First-principles data

With r²SCAN+rVV10, we obtain for calcite lutetium borate (space group R-3c, no. 167) a lowest optical vibration at Γ of 101 cm⁻¹ and a highest vibration at Γ, with the longitudinal shift of 1380 cm⁻¹.
With r²SCAN, we obtain for BaO (space group P63/mmc) a density of 5.12 g/cm³, an energy above competing phases of 42 meV/atom and a cohesive energy of 5.16 eV/atom. Measurements on BaO (rock salt, Fm-3m) find a density of 5.992 g/cm³ (298 K, X-ray density) and a cohesive energy of 235 kcal/mol.
Calculations on Sr3Mg3Sb4 (space group I-43d, no. 220) with HSE yield a calculated least direct gap of 1.36 eV.
With r²SCAN, we obtain for boron oxide (space group R3, no. 146) a bulk modulus of 5 GPa, a shear modulus of 2 GPa and a Young's modulus of 5 GPa. In experiments on B2O3 (amorphous), the bulk modulus is 12.83 GPa (adiabatic, from measured elastic constants, Brillouin scattering) and the Young's modulus is 17.4 GPa (293 K). In experiments on B2O3 (amorphous, glass), the shear modulus is 6.55 GPa (298 K).
With r²SCAN, we obtain for LiMnF4 (space group I41md, no. 109) a density of 3.44 g/cm³, an energy above competing phases of -11 meV/atom and a cohesive energy of 4.36 eV/atom.
With r²SCAN, we obtain for Cs3YF6 (space group Pm-3n) a volume of 29 Å³ per atom. Experimentally, Cs3YF6 (I4/mmm) has a volume of 23.21 Å³/atom (diffraction).
With r²SCAN+U, we obtain for iron oxyfluoride (space group Cmmm, no. 65) a net moment of 0.0 μB per atom.
With r²SCAN, we obtain for U2O5 (space group P63/mmc) a largest atomic moment of 1.42 μB, a magnetisation of 0.00 T and a size of the spin polarisation at Fermi level of 0.0 %.
With GGA-PBE, we obtain for NaMn2F6 (space group P-1) an energy of formation of -2.5 eV per atom.
Calculations on La2Cu2O5 (space group Pbam, no. 55) with a test of r²SCAN's magnetic order (no splitting calculated) yield a mean altermagnetic splitting in HSE06 of 0.000 eV.
With r²SCAN+U, we obtain for Sr5Co2Fe2O11 (space group Immm, no. 71) an energy of formation of -2.3 eV per atom.
With r²SCAN, we obtain for ScCr6Ge6 (space group P6/mmm, no. 191) (no spin) a density of 7.35 g/cm³, a cohesive energy of 3.78 eV/atom and a states at Fermi level of 0.62 per eV per atom.
With r²SCAN, we obtain for KAlS2 (space group P-43m, no. 215) an energy of formation of -1.4 eV per atom.
With r²SCAN, we obtain for Mg2FeNi5B2 (space group P4/mbm) a density of 6.43 g/cm³, an energy above competing phases of 45 meV/atom, a cohesive energy of 4.63 eV/atom and a states at Fermi level of 0.48 per eV per atom.
With HSEsol, we obtain for CdGaAlS4 (space group I-4) a calculated least direct gap of 3.21 eV and a density of 3.65 g/cm³.
With r²SCAN, we obtain for KCr3S5 (space group C2/m) a density of 3.35 g/cm³, an energy above competing phases of 38 meV/atom and a cohesive energy of 4.04 eV/atom.
Calculations on ordered Ga0.25Al0.75N (space group P3m1, no. 156) with r²SCAN yield an energy of formation of -1.4 eV per atom.
Calculations on rock-salt GeS (space group Fm-3m) with GGA-PBE yield a volume of 20 Å³ per atom. When GeS (Pnma) is measured, the volume is 20.54 Å³/atom (diffraction).
Calculations on cubic Laves phase ZrMn2 with GGA-PBE yield a bulk modulus of 177 GPa. In experiments on ZrMn2 (P63/mmc), the bulk modulus is 150 GPa (powder, high-pressure X-ray diffraction).
Calculations on FeBeB (space group P-62m, no. 189) with r²SCAN yield a largest atomic moment of 1.61 μB, a magnetisation of 0.00 T, a size of the spin polarisation at Fermi level of 0.0 % and a lead of parallel spins over the best other order of -22.3 meV per magnetic atom.
Calculations on rock-salt tin monosulfide (space group Fm-3m, no. 225) (compare: structure) with GGA-PBEsol yield a band gap in PBEsol of 0.00 eV. In experiments on SnS (phase not stated), the band gap is 1.1 eV (indirect, bulk).
With r²SCAN, we obtain for YCo2RhSi2 (space group Imma, no. 74) an energy of formation of -0.8 eV per atom.
Calculations on Cs3Mn5O12 (space group Pm, no. 6) with r²SCAN+U (remark: the magnetic order is undecided) yield a net moment of 0.0 μB per atom.
Calculations on IrTe2I (space group Pca21, no. 29) with r²SCAN+D4 yield a volume of 28 Å³ per atom.
Calculations on Na4CuP2 (space group R-3m, no. 166) with r²SCAN yield an energy of formation of -0.4 eV per atom.
Calculations on Mn2Se2S (space group R-3m, no. 166) with r²SCAN yield a calculated band gap of 0.0 eV.
With HSE, we obtain for iron antimonate (space group I41md, no. 109) a calculated least direct gap of 3.13 eV and a density of 6.08 g/cm³. Experimentally, FeSbO4 (rutile, P42/mnm) has a density of 6 g/cm³ (powder).
With r²SCAN+rVV10, we obtain for Sr2PbSnS4 (space group P2/m, no. 10) a calculated band gap of 1.7 eV.
Calculations on K2MgSn (space group Cmcm, no. 63) with r²SCAN yield an energy of formation of -0.2 eV per atom.
With r²SCAN+rVV10, we obtain for AgMnP2S6 (space group C2, no. 5) a net moment of 0.0 μB per atom.
Calculations on CaMnP2 (space group Amm2) with r²SCAN yield a volume of 19 Å³ per atom.
With r²SCAN, we obtain for YRh2Bi (space group Fm-3m, no. 225) an energy of formation of -0.5 eV per atom.